Computed values

| Crystal | Space group | Case | Theory | Remark | Result | experiment |
|---|---|---|---|---|---|---|
| SnS2 | Fd-3m | - | PET-MAD-S 1.6 (machine-learned potential) | - | speed of sound (longitudinal, polycrystalline) 4.457 km s⁻¹; polycrystalline transverse sound velocity 2.578 km s⁻¹; ΘD (elastic) 297.1 K | - |
| ZrTiO4 | Pmmm | - | GGA-PBE | - | theoretical smallest direct gap 1.873 eV | ZrTiO4 (alloy, Pbcn): band gap = 3.65 eV (diffuse reflectance at room temperature) |
| wurtzite GaAs | P6_3mc | -0.8% uniaxial strain parallel to [1-100] | GGA-PBEsol | - | strain energy per atom 0.537 meV per atom; uniaxial stress σ (positive in tension) -0.894 GPa | - |
| orthorhombic NiSi | Pnma | biaxial ε∥ = -0.5%, (001) plane | r²SCAN | - | D(E) averaged from about 0.2 eV below to about 0.2 eV above EF 0.241 states/eV per atom; strain energy per atom 0.724 meV per atom; mean in-plane normal stress in the tension-positive convention -1.766 GPa | - |
| Cs3BrI2 | P4/mmm | - | LDA | - | bulk modulus 19 GPa | - |
| Ca2CdSnF8 | P4mm | - | LDA | - | electron band mass 0.78 m_e | - |
| Ba2SbVO6 | Amm2 | - | GGA-PBE | - | cell volume per atom 24.5 Å³/atom | - |
| defect chalcopyrite CdGa2Se4 | - | biaxial ε∥ = +4.5%, (001) plane | LDA | - | theoretical smallest direct gap 1.048 eV | unstrained CdGa2Se4 (I-4): smallest direct gap = 2.41 eV (optical absorption) |
| CoCu | P3m1 | biaxial ε∥ = -0.5%, (0001) plane | GGA-PBE | - | D(E) averaged from about 0.2 eV below to about 0.2 eV above EF 0.714 states/eV per atom; spin polarization ratio near the Fermi energy -52.20 %; maximum site-projected spin moment 1.685 μ_B; strain energy per atom 0.950 meV per atom; mean in-plane normal stress in the tension-positive convention -1.998 GPa | - |
| InAlB2N4 | R3m | - | GGA-PBEsol | - | lowest q = 0 optical phonon frequency ν_opt (minus sign if imaginary) 91.81 1/cm | - |
| LiCuIn2Se4 | I-4 | -1% biaxial strain in the (001) plane | GGA-PBEsol | - | electron band mass 0.07 m_e | - |
| MgZnAl4O8 | F-43m | - | GGA-PBEsol | - | cell volume per atom 9.5 Å³/atom | - |
| Ta8Nb2C5 | C2/m | - | r²SCAN | doubtful: it includes the strain energy of another functional's geometry | E_f -0.71 eV/atom | - |
| InAl3PSbAs2 | Amm2 | in the GaAl3PSbAs2 lattice | vdW-DF2 | - | theoretical VBM–CBM gap 0.38 eV | - |
| Sr5Ni17Ge8 | Amm2 | - | GGA-PBE | - | maximum site-projected spin moment 0.000 μ_B | - |
| MgCdZn2S4 | P3m1 | - | GGA-PBEsol | - | elastic modulus C13 45.23 GPa; elastic modulus C33 119.8 GPa; elastic modulus C44 19.50 GPa; Hill-averaged Poisson ratio 0.343; speed of sound (longitudinal, polycrystalline) 5.048 km s⁻¹; polycrystalline transverse sound velocity 2.470 km s⁻¹ | - |
| MoTe2 | - | 2D form | GGA-PBE | - | hole eff. mass (directional harmonic avg.) 0.682 m_e; mean in-plane stiffness (2D Young's modulus) 78.80 N/m | - |
| FeNiCl4 | C2/m | +1.6% uniaxial strain along [010] | rev-vdW-DF2 | - | maximum distance from Cl to its first-shell neighbors 2.457 Å; mean transverse strain ε_trans -0.430 % | - |
| La2CdSiO6 | P4/mmm | - | GGA-PBEsol | - | E_f -2.51 eV/atom | - |
| NaCd2 | Fd-3m | - | vdW-DF-cx | doubtful | D(E) averaged from about 0.2 eV below to about 0.2 eV above EF 0.330 states/eV per atom | - |
| Na2LaYO4 | C2/m | -2% uniaxial strain parallel to [100] | GGA-PBEsol | - | electron band mass 0.45 m_e | - |
| In2GaAs3 | P6_3mc | (0001) in-plane biaxial strain of +1%, no out-of-plane cell relaxation | PET-MAD-S 1.6 (machine-learned potential) | - | strain energy per atom 2.291 meV per atom; mean in-plane normal stress in the tension-positive convention 1.339 GPa | - |
| rocksalt AlP | Fm-3m | - | PET-OMAD-S (machine-learned potential) | - | relative energy vs. the wurtzite polymorph 198.0 meV per atom | - |
| WReS3Se | P3m1 | - | PBE+D3(BJ) | - | D(E) averaged from about 0.2 eV below to about 0.2 eV above EF 0.407 states/eV per atom | - |
| ScInN2 | P4/mmm | - | GGA-PBE | - | bulk modulus 178 GPa | - |
| HfSn2SiO8 | P2/m | - | SevenNet-l3i5 (machine-learned potential) | - | Hill shear modulus 100.5 GPa; VRH-averaged elastic modulus E 259.5 GPa | - |
| SiO2 | C2/c | -3% uniaxial strain parallel to [001] | non-SCC DFTB (tight binding) | - | strain energy per atom 1.474 meV per atom; uniaxial stress σ (positive in tension) -1.106 GPa | - |
| marcasite-type RuAs2 | Pnnm | +1.5% uniaxial strain parallel to [010] | GGA-PBEsol | - | lowest q = 0 optical phonon frequency ν_opt (minus sign if imaginary) 128.9 1/cm | - |
| NiCuAl2 | Cm | - | LAK | - | D(E) averaged from about 0.2 eV below to about 0.2 eV above EF 0.226 states/eV per atom; ⟨vF⟩ 8.405 10⁵ m/s | - |
| GeSi4C4Sn | Imm2 | biaxial ε∥ = -3%, (001) plane | GGA-PBEsol | - | maximum distance from Sn to its first-shell neighbors 2.135 Å; relative change in the (001) interplanar spacing 2.279 % | - |
| BaSrZr2O6 | P4/mmm | biaxial ε∥ = +3.6%, (001) plane | GGA-PBEsol | - | theoretical VBM–CBM gap 2.92 eV | - |
| Pb2GaSbO6 | P4/mmm | - | MACE-MPA-0 (machine-learned potential) | without LO-TO splitting | highest Γ-point phonon frequency 675 1/cm | - |